Simulation summary

- ordered SnS₀.₅Se₀.₅ in P4/mmm, +0.8% [100] uniaxial strain: DFT (PBEsol) lowest optical phonon at the zone centre (negative if imaginary) -63.19 cm⁻¹
- Nb₃Mo₃CN₅ in P4mm: PET-OMat-S (machine-learned potential) lowest optical phonon at the zone centre (negative if imaginary) 39.35 cm⁻¹
- SiGe₁₁ in P3m1: GFN1-xTB (tight binding) lowest optical phonon at the zone centre (negative if imaginary) 33.38 cm⁻¹
- ReW in Cmmm, -1% equibiaxial strain in (100): DFT (r2SCAN) lowest optical phonon at the zone centre (negative if imaginary) 101.8 cm⁻¹
- In3Al4P4As3 in R3m: GFN1-xTB (tight binding) lowest optical phonon at the zone centre (negative if imaginary) 10.81 cm⁻¹
- Al2S3 in R-3c, +3% biaxial strain in the (0001) plane, other dimensions held: DFT (PBE) lowest optical phonon at the zone centre (negative if imaginary) 155.3 cm⁻¹
- Cd3Zn3S5Te in P3m1: Stillinger-Weber (force field) lowest optical phonon at the zone centre (negative if imaginary) 36.55 cm⁻¹
- WRu2 in P-3m1, on the lattice of WMo2: DFT (PBE) lowest optical phonon at the zone centre (negative if imaginary) -74.31 cm⁻¹
- NbTaLi₂O₆ in R3, P = 6 GPa: DFT (PBEsol) lowest optical phonon at the zone centre (negative if imaginary) 154.5 cm⁻¹, mean electronic relative permittivity 5.439, long-wavelength refractive index (mean over directions) 2.332, birefringence (extraordinary less ordinary index) 0.011
- Mg₂HgCdSe₄ in Pmm2, applied [010]–[100] shear of +4.5%: DFT (PBE) lowest optical phonon at the zone centre (negative if imaginary) 28.21 cm⁻¹
- Ni2In3 in P-3m1, +1% biaxial strain in the (0001) plane: DFT (PBE) lowest optical phonon at the zone centre (negative if imaginary) 101.6 cm⁻¹
- MgCdGa4O8 in F-43m: DFT-LDA lowest optical phonon at the zone centre (negative if imaginary) 128.5 cm⁻¹
- Li2O in Fm-3m, +1.6% biaxial strain in the (111) plane, other dimensions held: DFT (PBEsol) lowest optical phonon at the zone centre (negative if imaginary) 416.5 cm⁻¹, mean electronic relative permittivity 2.965; vs expt.: unstrained Li2O (Fm-3m): electronic permittivity 2.68 (infrared reflectivity)
- L12 triiron aluminide: DFT (PBEsol) lowest optical phonon at the zone centre (negative if imaginary) 227.9 cm⁻¹
- HfSSe in P3m1, +2% [112̄0] uniaxial strain: PET-OMAD-S+D3(BJ) (machine-learned potential) lowest optical phonon at the zone centre (negative if imaginary) 112.2 cm⁻¹
- Mo₂TaN₃ in P6₃/mmc: PET-MAD-S 1.6 (machine-learned potential) lowest optical phonon at the zone centre (negative if imaginary) 71.96 cm⁻¹